DFT results

[SCAN] NbWMo in P3m1, No. 156: mean Fermi velocity = 7.932 10⁵ m/s
[DFT-LDA] hcp Cd in P63/mmc, +2% biaxial strain in the (0001) plane (remark: doubtful): mean Fermi velocity = 12.40 10⁵ m/s, energy relative to the unstrained cell = 5.368 meV/atom
[r2SCAN meta-GGA] InSn3 in Fm-3m, No. 225, uniaxial [111] strain of +1.6%, laterally clamped (remark: doubtful): mean Fermi velocity = 10.84 10⁵ m/s
[DFT (PBE)] MnTe in P6_3/mmc, No. 194, ε_biax = +1% in the (11-20) plane: mean Fermi velocity = 3.423 10⁵ m/s, largest spin moment on one atom = 3.812 μB [measured: MnTe (P63/mmc): ordered moment 4.62 μB (for Mn, at 2 K, by neutron diffraction, on a single crystal)]
[DFT (PBE)] CdMnO2 in R-3m, No. 166, ε_biax = -2.4% in the (0001) plane: mean Fermi velocity = 2.341 10⁵ m/s, largest spin moment on one atom = 4.281 μB, energy relative to the unstrained cell = 9.764 meV/atom, mean in-plane stress, positive in tension = -5.175 GPa
[r2SCAN meta-GGA] NiAg in Cmmm, No. 65: mean Fermi velocity = 4.024 10⁵ m/s, largest spin moment on one atom = 0.501 μB
[DFT (PBE)] L12 AuAg3 in Pm-3m, on the lattice of MgAg3 (remark: doubtful): mean Fermi velocity = 10.37 10⁵ m/s
[DFT (PBE)] L12 LuAl3 in Pm-3m, No. 221, ε_biax = +1% in the (001) plane (remark: doubtful): mean Fermi velocity = 6.765 10⁵ m/s